Calculated properties

compound, space group, method, remark, volume [Å³/atom], experimental value
ZnGeO3, Ibam, DFT-PBEsol, -, 13.3, -
orthorhombic MnNi5, #65, DFT-PBEsol, -, 10.7, -
monoclinic ZrSSe, #10, r²SCAN+D3(BJ), -, 24.2, -
FeSeO4, Pmn21, DFT-r2SCAN, not the ground state, 12.0, -
tetragonal Mg2PdBi, #123, PET-OMat-S (machine-learned potential), doubtful: it relaxed to a cell whose proportions differ from the given one's by over 8%, 22.0, -
delafossite YCuO2, R-3m, DFT-PBEsol, -, 15.1, -
rhombohedral ZnIn2S4, #160, rVV10, -, 23.8, volume = 22.90 Å³/atom (diffraction)
rhombohedral VMn3Te8, #166, rVV10, -, 27.4, -